First-principles data

sinoite (N₂OSi₂) / DFT-PBEsol / V/N: 12.0 Å3/atom; vs lab value: volume 11.81 Å³/atom (diffraction)
InP / DFT-r2SCAN / V/N: 25.8 Å3/atom; vs lab value: volume 25.27 Å³/atom (diffraction)
chalcopyrite CuInS2 [I-42d] / DFT-r2SCAN / V/N: 21.2 Å3/atom; vs lab value: volume 21.22 Å³/atom (diffraction)
bismoclite (BiClO) / vdW-DF-cx / V/N: 18.5 Å3/atom; vs lab value: volume 18.52 Å³/atom (diffraction)
Pd₂Si [P6̄2m] / DFT-PBEsol / V/N: 13.9 Å3/atom; vs lab value: volume 13.94 Å³/atom (diffraction)
antifluorite Li₂S [Fm3̄m] / DFT (LDA) / V/N: 14.4 Å3/atom; vs lab value: volume 15.62 Å³/atom (diffraction)
MnO₄S [Cmcm] / vdW-DF3-opt2 / V/N: 12.0 Å3/atom; vs lab value: volume 12.09 Å³/atom (diffraction)
skutterudite P₁₂PrRu₄ / BLYP / V/N: 16.6 Å3/atom
CrK₂O₄ [Pnma] / BLYP (remark: it relaxed far from the starting structure) / V/N: 18.9 Å3/atom; vs lab value: volume 16.84 Å³/atom (diffraction)
Na2CdSnS4 [C2] / SCAN / V/N: 26.4 Å3/atom
olivine-type Cd2GeO4 [Pnma] / BLYP / V/N: 14.8 Å3/atom; vs lab value: volume 13.54 Å³/atom (diffraction)
GeLi₂Zn [F4̄3m] / PBE+D3 / V/N: 13.6 Å3/atom; vs lab value: volume 14.28 Å³/atom (diffraction)